potassium metatitanate (space group Cmcm, orthorhombic)
functional: r2SCAN+U
atomic volume: 16 Å³ per atom

InBa3N (space group P4/mbm, tetragonal)
functional: r2SCAN
atomic volume: 35 Å³ per atom

Ga2Ag2SeS3 (space group C2, monoclinic)
functional: r2SCAN
atomic volume: 22 Å³ per atom

PdBa2O3 (space group Immm, orthorhombic)
functional: rev-vdW-DF2
atomic volume: 17 Å³ per atom
observed: volume 17.39 Å³/atom (diffraction)

SnZr3O (space group Cmcm, orthorhombic)
functional: r2SCAN
atomic volume: 18 Å³ per atom

Cu2MgSnTe4 (space group I-42m)
functional: r2SCANh
atomic volume: 30 Å³ per atom

MnP-type CrP (space group Pnma)
functional: LDA
atomic volume: 12 Å³ per atom
observed: volume 12.47 Å³/atom (diffraction)

GaCu2Ca2 (space group Immm, orthorhombic)
functional: r2SCAN
atomic volume: 20 Å³ per atom

pyrochlore gadolinium titanate
functional: r2SCAN
atomic volume: 12 Å³ per atom

ZrAg2Cs2Se4 (space group P4_2/mcm, tetragonal)
functional: r2SCAN+rVV10
atomic volume: 31 Å³ per atom

LaAsTe (space group Pnma)
functional: r2SCAN
atomic volume: 29 Å³ per atom
observed: volume 28.05 Å³/atom (153 K, diffraction)

VYbO3 (space group Pnma, orthorhombic)
functional: r2SCAN
atomic volume: 11 Å³ per atom
observed: volume 10.99 Å³/atom (diffraction)

Sc6TcBi2 (space group P-62m)
functional: r2SCAN
atomic volume: 23 Å³ per atom

Zn2MgP2 (space group P-3m1, trigonal)
functional: r2SCAN
atomic volume: 17 Å³ per atom

corundum-type indium(III) oxide
functional: PBE0
atomic volume: 13 Å³ per atom
observed: volume 12.61 Å³/atom (diffraction)

SnZn2Ni5 (space group I4/mmm, tetragonal)
functional: r2SCAN
atomic volume: 12 Å³ per atom

Mg2SmH7 (space group P4_12_12, tetragonal)
functional: HSE06+D3
atomic volume: 9 Å³ per atom

NaCa4B3N6 (space group Im-3m)
functional: r2SCAN
atomic volume: 13 Å³ per atom

ordered MoAs1.5P0.5 (space group Cm, monoclinic)
functional: PBEsol
atomic volume: 16 Å³ per atom

L10 PdMn
functional: r2SCAN
atomic volume: 15 Å³ per atom
observed: volume 14.84 Å³/atom (diffraction)

ZrIrAl5 (space group P4/mmm)
functional: r2SCAN
atomic volume: 17 Å³ per atom

Bi5CuS8 (space group C2)
functional: r2SCAN+rVV10
atomic volume: 24 Å³ per atom

YTeSe (space group C2/m, monoclinic)
functional: r2SCAN+rVV10
atomic volume: 31 Å³ per atom

Bi2InTe (space group P4/mmm, tetragonal)
functional: r2SCAN+rVV10
atomic volume: 32 Å³ per atom

Dy6Ni2Pb (space group Immm)
functional: r2SCAN
atomic volume: 25 Å³ per atom

Ge2As2Te5 (space group P-3m1, trigonal)
functional: rev-vdW-DF2
atomic volume: 28 Å³ per atom

Ca3Nd2Ge4 (space group P21/c)
functional: r2SCAN
atomic volume: 26 Å³ per atom

ordered Zr0.125Ti0.875N (space group Fm-3m, cubic)
functional: r2SCAN
atomic volume: 10 Å³ per atom

Zn5Te4Se (space group I-4)
functional: r2SCAN+rVV10
atomic volume: 27 Å³ per atom

Ca3TaN3 (space group Cmcm)
functional: r2SCAN
atomic volume: 17 Å³ per atom

PaZrTc2 (space group Fm-3m)
functional: r2SCAN
atomic volume: 19 Å³ per atom

delta-chromium
functional: r2SCAN
atomic volume: 11 Å³ per atom
observed: Cr (Im-3m): volume 11.99 Å³/atom (diffraction)